Simulation summary

| crystal | symmetry | method | result | observed |
|---|---|---|---|---|
| hexagonal Mo₃Mn₂O₈ | No. 186 | PBE0 | lattice constant a 5.761 Å; lattice constant c 10.325 Å | a = 5.799, c = 10.268 Å (diffraction) |
| cubic platinum diarsenide | No. 205 | HSEsol | lattice constant a 5.937 Å | a = 5.95 Å (C2 (pyrite type), diffraction) |
| tetragonal uranium tetraboride | No. 127 | r2SCAN meta-GGA | lattice constant a 7.096 Å; lattice constant c 4.013 Å | a = 7.075, c = 3.979 Å (UB4 type, X-ray diffraction) |
| orthorhombic ZrGeTe₄ | No. 36 | r2SCAN0 | lattice constant a 4.013 Å; lattice constant b 16.833 Å; lattice constant c 11.095 Å | a = 3.979, b = 15.93, c = 10.996 Å (150 K, diffraction, on the paper's own axes) |
| orthorhombic diruthenium trisilicide | No. 60 | revPBE+D3 | lattice constant a 10.919 Å; lattice constant b 8.899 Å; lattice constant c 5.478 Å | a = 10.991, b = 8.905, c = 5.495 Å (diffraction, on the paper's own axes) |
| beta-manganese monoboride | - | r2SCAN+D4 | lattice constant a 5.460 Å; lattice constant b 2.950 Å; lattice constant c 4.094 Å | a = 5.539, b = 2.962, c = 4.127 Å (single crystal, 295 K, single-crystal X-ray diffraction, on the paper's own axes) |
| hafnium indium carbide MAX phase | - | HSE06+D3 | lattice constant a 3.277 Å; lattice constant c 14.611 Å | a = 3.309, c = 14.723 Å (powder) |
| Cu2Sb | P4/nmm | GGA-PBEsol | lattice constant a 3.957 Å; lattice constant c 6.060 Å | a = 3.99, c = 6.09 Å (Cu2Sb type) |